First-principles data

Task: estimate the HSE06 result for monoclinic CsAuBr2 (space group C2/m).
Answer: max. Γ phonon freq. (computed cell) 245.8 cm^-1

Q: What does MACE-MPA-0 (machine-learned potential) give for tetragonal LaOs2Si2 (space group I4/mmm) (fixed TbOs2Si2 cell)?
A: The max. Γ phonon freq. (computed cell) is 373.9 cm^-1.

Q: What does HSE06 give for orthorhombic In4P3Sb (space group Pmm2)?
A: The max. Γ phonon freq. (computed cell) is 326.6 cm^-1.

Q: What does rVV10 give for monoclinic WSeTe (space group Cm)?
A: The max. Γ phonon freq. (computed cell) is 265.7 cm^-1.

Q: What does SevenNet-l3i5 (machine-learned potential) give for tetragonal CoRhSi4 (space group I422)?
A: The max. Γ phonon freq. (computed cell) is 362.9 cm^-1 and the E_mix (ref. CoSi2 and RhSi2, both I4/mcm) is 30.07 meV/atom.

Q: What does HSE06 give for orthorhombic LaLuSe2F2 (space group Amm2)?
A: The max. Γ phonon freq. (computed cell) is 426.5 cm^-1 and the E_mix (ref. LuSeF and LaSeF, both Cmcm) is 30.09 meV/atom.

In the lab, unstrained NaMnSb (P4/nmm) shows an ordered moment of 4.08 μB (powder, for Mn, 24 K, neutron diffraction).
Task: estimate the B3LYP result for tetragonal NaMnSb (space group P4/nmm) (under uniaxial strain of -1.5% in the [100] direction).
Answer: max. Γ phonon freq. (computed cell) 199.6 cm^-1, maximum local spin moment 4.508 μB, strain energy 1.047 meV/atom and applied uniaxial stress (σ > 0 for tension) -0.815 GPa

Task: estimate the r2SCAN result for monoclinic NaLi2N9 (space group C2/m).
Answer: max. Γ phonon freq. (computed cell) 2206 cm^-1 and E_mix (ref. NaN3 and LiN3, both R-3m) 7.657 meV/atom

Q: What does PBEsol give for tetragonal ZrO2?
A: The max. Γ phonon freq. (computed cell) is 686.5 cm^-1.

Q: What does r2SCAN give for orthorhombic Ca3SiS (space group Imma)?
A: The max. Γ phonon freq. (computed cell) is 342.8 cm^-1.

Q: What does r2SCAN give for NaAg2BiBr4Cl2 (space group P1)?
A: The max. Γ phonon freq. (computed cell) is 211.6 cm^-1 and the E_mix (ref. NaAg2BiBr6 and NaAg2BiCl6, both R3) is 1.288 meV/atom.

Q: What does r2SCAN give for tetragonal Ac2NOCl (space group I-4m2)?
A: The max. Γ phonon freq. (computed cell) is 579.4 cm^-1.

Q: What does PBEsol give for tetragonal Cs2TaOBr4Cl (space group I4mm)?
A: The max. Γ phonon freq. (computed cell) is 909.6 cm^-1 and the E_mix (ref. Cs2TaOCl5 and Cs2TaOBr5, both I4mm) is 6.954 meV/atom.

Task: estimate the r2SCAN result for rhombohedral LiAgCaPbBr6 (space group R3).
Answer: max. Γ phonon freq. (computed cell) 205.6 cm^-1 and E_mix (ref. Li2CaPbBr6 and Ag2CaPbBr6, both R3) 2.358 meV/atom

Task: estimate the HSE06 result for PbNbNO2 (space group I4cm).
Answer: max. Γ phonon freq. (computed cell) 932.4 cm^-1

Q: What does PBEsol give for orthorhombic Ag2FeSiS4 (space group Fmm2)?
A: The max. Γ phonon freq. (computed cell) is 472.3 cm^-1 and the maximum local spin moment is 3.034 μB.

Q: What does PBEsol give for tetragonal In2PN (space group P-4m2)?
A: The max. Γ phonon freq. (computed cell) is 453.5 cm^-1 and the E_mix (ref. InP and InN, both F-43m) is 144.7 meV/atom.

Task: estimate the r2SCAN result for monoclinic Ga2B2As3Sb (space group Cm) (remark: doubtful: differences from other cells or methods may come from unequal k-meshes, smearings or other settings).
Answer: max. Γ phonon freq. (computed cell) 611.2 cm^-1

Task: estimate the PET-OMat-S (machine-learned potential) result for orthorhombic Au3Pd (space group Fmmm).
Answer: max. Γ phonon freq. (computed cell) 161.9 cm^-1

Task: estimate the SevenNet-l3i5+D3(BJ) (machine-learned potential) result for triclinic SbAsO2F2 (space group P1).
Answer: max. Γ phonon freq. (computed cell) 743.4 cm^-1 and E_mix (ref. AsOF and SbOF, both P21) 6.355 meV/atom

Task: estimate the r2SCAN result for rhombohedral Rb3Sc2AlSb3H3 (space group R3).
Answer: max. Γ phonon freq. (computed cell) 1610 cm^-1 and E_mix (ref. RbScSbH and RbAlSbH, both P3m1) 16.80 meV/atom

Task: estimate the SevenNet-0 (machine-learned potential) result for orthorhombic ScZn2 (space group Imma) (fixed TmZn2 cell).
Answer: max. Γ phonon freq. (computed cell) 159.3 cm^-1

Q: What does Hartree-Fock give for rhombohedral Cs2KInCl6 (space group R-3)?
A: The max. Γ phonon freq. (computed cell) is 286.7 cm^-1.

Task: estimate the PBEsol result for orthorhombic Hg4SeS3 (space group Amm2).
Answer: max. Γ phonon freq. (computed cell) 278.4 cm^-1 and E_mix (ref. HgS and HgSe, both P42/mnm) 4.426 meV/atom

Q: What does PBEsol give for monoclinic CdAl4O7 (space group C2/c)?
A: The max. Γ phonon freq. (computed cell) is 899.0 cm^-1.

Task: estimate the r2SCAN result for monoclinic Si3Ge3N8 (space group Cc).
Answer: max. Γ phonon freq. (computed cell) 1001 cm^-1 and E_mix (ref. Si3N4 and Ge3N4, both P31c) 0.953 meV/atom

Task: estimate the MACE-MPA-0 (machine-learned potential) result for monoclinic Ta2CuAgAl2 (space group C2/m).
Answer: max. Γ phonon freq. (computed cell) 437.4 cm^-1 and E_mix (ref. TaCuAl and TaAgAl, both Imma) 12.02 meV/atom

Q: What does PBEsol give for tetragonal Ba2HfO4 (space group I4/mmm)?
A: The max. Γ phonon freq. (computed cell) is 797.8 cm^-1.

Task: estimate the MACE-MPA-0 (machine-learned potential) result for orthorhombic CsCN (space group Pmmn).
Answer: max. Γ phonon freq. (computed cell) 2119 cm^-1

Q: What does PBEsol give for hexagonal LaSeF (space group P-6m2)?
A: The max. Γ phonon freq. (computed cell) is 338.7 cm^-1.

Task: estimate the SevenNet-0 (machine-learned potential) result for VGa (space group P21/m) (remark: doubtful: the cells may differ in a second way, such as a distortion that only some of them made, so their differences needn't come from the stated change).
Answer: max. Γ phonon freq. (computed cell) 236.5 cm^-1

Task: estimate the r2SCAN result for monoclinic Al2S3 (space group Cc).
Answer: max. Γ phonon freq. (computed cell) 507.6 cm^-1